Simulation summary

We ran r²SCAN on a (100) slab of hafnium orthosilicate (HfSiO4) (Pmn2_1) (4.5 Å slab) and found that its computed lowest direct band-gap energy E_dir is 3.638 eV.
When YAP (yttrium orthoaluminate) is calculated with PW91, the computed lowest direct band-gap energy E_dir is 5.774 eV.
When a nanosheet of Sn2ZrS6 (C2/m) (2 layers thick) is calculated with HSE06@PBE, the computed lowest direct band-gap energy E_dir is 2.267 eV.
We ran DFT-LDA on indium monotelluride (InTe) (P6_3/mmc) and found that its computed lowest direct band-gap energy E_dir is 0.147 eV. As measured, InTe (P63/mmc) has a band gap of 2.1 eV (film, 1 layer, scanning tunnelling spectroscopy).
When the (010) surface of Nb2O5 (Pmmn) (12.9 Å film) is calculated with DFT-LDA, the computed lowest direct band-gap energy E_dir is 2.193 eV. In experiments on bulk Nb2O5 (orthorhombic, Pbam), the band gap is 3.5 eV.
We ran GGA-PBE on a (10-10) slab of Al6As5P (P31m) (18.1 Å slab) and found that its computed lowest direct band-gap energy E_dir is 1.669 eV.
We ran PBE+D3(BJ) on SnGeSSe3 (Cm) and found that its computed lowest direct band-gap energy E_dir is 0.452 eV.
When the (11-20) surface of Ca2NI (R-3m) (5.6 Å film) is calculated with HSE06@PBE, the computed lowest direct band-gap energy E_dir is 1.633 eV.
We ran DFT-LDA on the (010) surface of Zn2SSe (Pmc21) (13.7 Å film) and found that its computed lowest direct band-gap energy E_dir is 1.874 eV.
When a nanosheet of BiSrS2F (P4/nmm) (1 ML) is calculated with DFT-LDA, the computed lowest direct band-gap energy E_dir is 0.738 eV. When BiSrS2F (P4/nmm) is measured, the optical gap is 1.07 eV (at an unstated temperature, by optical absorption, on a powder).
When Al2GaInN4 (I-4) is calculated with PBE0@PBE, the computed lowest direct band-gap energy E_dir is 3.927 eV.
We ran HSE06@PBE on a (010) slab of Al2GaIn2P5 (Cm) (7.9 Å slab) and found that its computed lowest direct band-gap energy E_dir is 2.364 eV.
We ran HSE on a (10-10) slab of ZnMg2O3 (P-3m1) (10.4 Å slab) and found that its computed lowest direct band-gap energy E_dir is 1.193 eV.
When the (11-20) surface of In2PSb (R3m) (6.6 Å film) is calculated with PBEsol+D3(BJ), the computed lowest direct band-gap energy E_dir is 0.524 eV.
We ran GGA-PBEsol on a (110) slab of BPC2 (P222_1) (5.7 Å slab) and found that its computed lowest direct band-gap energy E_dir is 0.327 eV.
We ran WC on a (10-10) slab of wurtzite boron phosphide (P6_3mc) (8.3 Å slab) and found that its computed lowest direct band-gap energy E_dir is 1.824 eV. As measured, BP (F-43m) has a smallest direct gap of 4.25 eV (film, photo- and electroreflectance).
When GaInSeTe (R3m) is calculated with HSE06@PBE, the computed lowest direct band-gap energy E_dir is 0.861 eV.
We ran HSE06@PBE on Bi2Sb2STe5 (Cm) and found that its computed lowest direct band-gap energy E_dir is 0.304 eV.
We ran r²SCAN on Ag3Na2Cl5 (C2/m) and found that its computed lowest direct band-gap energy E_dir is 2.458 eV.
When ε-bismuth(III) oxide is calculated with HSE06@PBE, the computed lowest direct band-gap energy E_dir is 3.312 eV. In the lab, Bi2O3 (β, tetragonal, P-421c) shows a band gap of 2.58 eV.
When the (001) surface of ZrNF (P21/c) (5.3 Å film) is calculated with GGA-PBEsol, the computed lowest direct band-gap energy E_dir is 1.436 eV.
We ran HSE03 on a (110)-cut slab of indium(III) arsenide (InAs) (~9 Å thick, outermost As replaced by P) and found that its computed lowest direct band-gap energy E_dir is 1.423 eV.
When a (11-20) slab of AlIn2Sb3 (P3m1) (9.0 Å slab) is calculated with GGA-PBE, the computed lowest direct band-gap energy E_dir is 1.158 eV.
We ran PBE+D3 on GaAgBr4 (C2/m) and found that its computed lowest direct band-gap energy E_dir is 1.217 eV.
When a (10-10) slab of GaIn5N6 (P31m) (15.6 Å slab) is calculated with GGA-PBEsol, the computed lowest direct band-gap energy E_dir is 0.345 eV.
When InAl2P2As (Imm2) is calculated with GGA-PBEsol, the computed lowest direct band-gap energy E_dir is 1.135 eV.
We ran HSE06@PBE on α-quartz silicon dioxide (P3_221) and found that its computed lowest direct band-gap energy E_dir is 7.987 eV. In the lab, SiO2 (P42/mnm) shows an optical gap of 8.75 eV (single crystal, 290 K, optical absorption threshold).
We ran GLLB-SC on Ca2Zn2S3Se (P3m1) and found that its computed lowest direct band-gap energy E_dir is 2.804 eV.
We ran HSE06@PBE on a (110) slab of β-yttrium pyrosilicate (10.8 Å slab) and found that its computed lowest direct band-gap energy E_dir is 5.854 eV.
We ran HSE06@PBE on a nanosheet of Ga5InSe4S2 (Cm) (2 layers thick) and found that its computed lowest direct band-gap energy E_dir is 2.308 eV.
When a (110) slab of zinc blende cadmium sulphide (F-43m) (8.3 Å slab) is calculated with WC, the computed lowest direct band-gap energy E_dir is 1.847 eV. When bulk CdS (zincblende, F-43m) is measured, the band gap is 2.4 eV (300 K, direct).
We ran HSE06@PBE on HZO (HfZrO4) (I-4m2) and found that its computed lowest direct band-gap energy E_dir is 6.287 eV.